First-principles data

Formula & Space group & Method & Result & experimental value \\
\hline
Co4Nb2O9 & P-3c1 & r2SCAN0 & a 5.154 angstrom; lattice constant c 14.013 angstrom & a = 5.169, c = 14.127 Å (powder, 295 K, X-ray diffraction) \\
B2 LaMg & Pm-3m & HSE06+D3 & a 3.878 angstrom & a = 3.963 Å (CsCl type) \\
green phase BaSm$_{2}$CuO$_{5}$ & - & PBE & a 12.444 angstrom; lattice constant b 5.793 angstrom; lattice constant c 7.396 angstrom & a = 12.405, b = 5.744, c = 7.283 Å (diffraction, on the paper's own axes) \\
rock-salt MnO & Fm-3m & BEEF-vdW & a 4.484 angstrom & a = 4.43 Å (rock salt, powder, 293 K, paramagnetic) \\
kamiokite (Fe$_{2}$Mo$_{3}$O$_{8}$) & - & PBE & a 5.812 angstrom; lattice constant c 9.955 angstrom & a = 5.781, c = 10.06 Å (kamiokite) \\
hcp gadolinium metal & P6$_{3}$/mmc, hexagonal & r2SCAN+D4 & a 3.627 angstrom; lattice constant c 5.886 angstrom & a = 3.634, c = 5.781 Å (α, hP2, 298 K) \\
SrIn2O4 & Pnma & r²SCAN & a 9.847 angstrom; lattice constant c 11.525 angstrom & a = 9.809, b = 3.265, c = 11.449 Å (diffraction, on the paper's own axes) \\
hcp lutetium & - & r2SCAN+D4 & a 3.468 angstrom; lattice constant c 5.591 angstrom & a = 3.516 Å \\